With r2SCAN meta-GGA, we obtain for ZrMo3P4 (P-6m2) an enthalpy of formation of -0.9 eV per atom.
Calculations on Y2SbO2 (I4/mmm) with r2SCAN meta-GGA yield a ρ of 5.61 g cm⁻³, an energy above the lowest-energy combination of other phases of -20 meV/atom, a cohesive energy (E_coh) of 6.27 eV per atom and a density of states at the Fermi energy of 0.13 per eV per atom.
With HSE06 hybrid DFT, we obtain for ordered RbMg0.5Cd0.5Sb (P-6m2) a calculated direct gap E_g^dir of 0.90 eV.
Calculations on KI3Cl2 (P2/c) with r2SCAN+rVV10 yield a frequency of the softest optical mode at the Brillouin-zone center of 21 cm-1 and a maximum zone-center phonon frequency with LO-TO splitting of 253 cm-1.
Calculations on RbNbSeS2 (Cmc2_1) with r2SCAN meta-GGA yield a net magnetization of 0.0 μB per atom.
With r2SCAN meta-GGA, we obtain for Ti5Si3B (P63/mcm) a net magnetization of 0.0 μB per atom.
Calculations on Sr3MoO6 (R-3) with r2SCAN meta-GGA yield a volume per atom of 15 Å3/atom.
With r2SCAN meta-GGA, we obtain for BaMg2P2 (I4/mmm) a net magnetization of 0.0 μB per atom.
Calculations on Cs2HfF6 (Amm2) with r2SCAN, of the electrons alone, at long wavelengths yield a RI of 1.514 and a birefringence of 0.019.
Calculations on Li2PtBi (F-43m) with r2SCAN+rVV10 yield a ρ of 10.23 g cm⁻³, an energy above the lowest-energy combination of other phases of 1 meV/atom, a cohesive energy (E_coh) of 3.52 eV per atom and a density of states at the Fermi energy of 0.30 per eV per atom.
With DFT (PBEsol), we obtain for TlPb6S7 (R-3) a net magnetization of 0.0 μB per atom.
With r2SCAN meta-GGA, we obtain for Zr5Ga3 (P6_3/mcm) a ρ of 6.76 g cm⁻³, an energy above the lowest-energy combination of other phases of 0 meV/atom, a cohesive energy (E_coh) of 5.20 eV per atom and a density of states at the Fermi energy of 0.63 per eV per atom.
Calculations on LiMo2S4 (I4122) (wavelength: 633, thickness: 10) with r2SCAN meta-GGA yield a CIELAB b* of 13, a C* of 13, a flat-surface absorptance averaged over the solar spectrum of 70 %, a visible light transmittance of a film 10 nm thick of 48 %, a spectral width of the hyperbolic region of 0.00 eV and a polarization contrast in reflectance at 633 nm of 7 points.
With vdW-DF3-opt2, we obtain for ZrH (P4/nmm) an enthalpy of formation of -0.4 eV per atom.
Calculations on MoFeGa6 (Pmn2_1) with r2SCAN meta-GGA yield a ρ of 6.65 g cm⁻³, an energy above the lowest-energy combination of other phases of 96 meV/atom, a cohesive energy (E_coh) of 3.47 eV per atom and a density of states at the Fermi energy of 0.05 per eV per atom.
Calculations on Mg2HfAl5B4 (P-6m2) with r2SCAN meta-GGA yield a net magnetization of 0.0 μB per atom.
Calculations on SrMgSi (Pnma) (gap: HSE06, wavelength: 589, thickness: 500) with r2SCAN with independent particles and HSE06's gap, at long wavelengths yield a long-wavelength refractive index (IPA) of 3.97 and a long-wavelength birefringence in the independent-particle approximation of 0.296.
With r2SCAN meta-GGA, we obtain for Li3Cu (Pm-3m) a net magnetization of 0.0 μB per atom.
With r2SCAN+rVV10, we obtain for olivine-type Ca2SiSe4 a net magnetization of 0.0 μB per atom.
With isotropic Eliashberg theory in PBEsol, we obtain for Li3MgSi2 (R3m) a superconducting transition temperature from isotropic Eliashberg theory of 0.0 K.
With HSE06 hybrid DFT, we obtain for CeTh2O6 (I4/mmm) a calculated direct gap E_g^dir of 3.44 eV.
Calculations on LiScAl2 (F-43m) with r2SCAN meta-GGA yield an enthalpy of formation of -0.2 eV per atom.
Calculations on BaTa3Te3 (P6_3/m) with DFT (PBE) yield a volume per atom of 28 Å3/atom.
With r2SCAN meta-GGA, we obtain for Sr2ScSbO6 (P21/c) a calculated band gap of 4.5 eV.
When CsGeI3 (R3m) is measured, the band gap is 1.51 eV (20 K, band-edge photoluminescence peak). With HSE06 hybrid DFT, we obtain for cubic CsGeI3 (Pm-3m) a calculated band gap of 0.7 eV.
With r2SCAN+rVV10, we obtain for Cs2Se2O5 (C2/c) an enthalpy of formation of -1.4 eV per atom.
With r2SCAN meta-GGA, we obtain for TlAs4O6(N3) (P6/mmm) a high-frequency relative permittivity of 3.71.
With r2SCAN meta-GGA, we obtain for TlBAs2 (I-42d) a ρ of 7.41 g cm⁻³, an energy above the lowest-energy combination of other phases of 237 meV/atom and a cohesive energy (E_coh) of 3.35 eV per atom.
With r2SCAN+rVV10, we obtain for Cs3Bi2Cl9 (P-3m1) (remark: without LO-TO splitting) a highest phonon wavenumber at q = 0 (without LO–TO splitting) of 291 cm-1.
With r2SCAN+rVV10, we obtain for Y2WO6 (P2/c) a calculated band gap of 3.8 eV.
Calculations on CsAu3 (R-3m) with r2SCAN meta-GGA yield an enthalpy of formation of -0.3 eV per atom.
Calculations on NaBaPtH5 (Imm2) (start: HSE06) with GW (G0W0 from HSE06) yield a calculated band gap of 2.7 eV.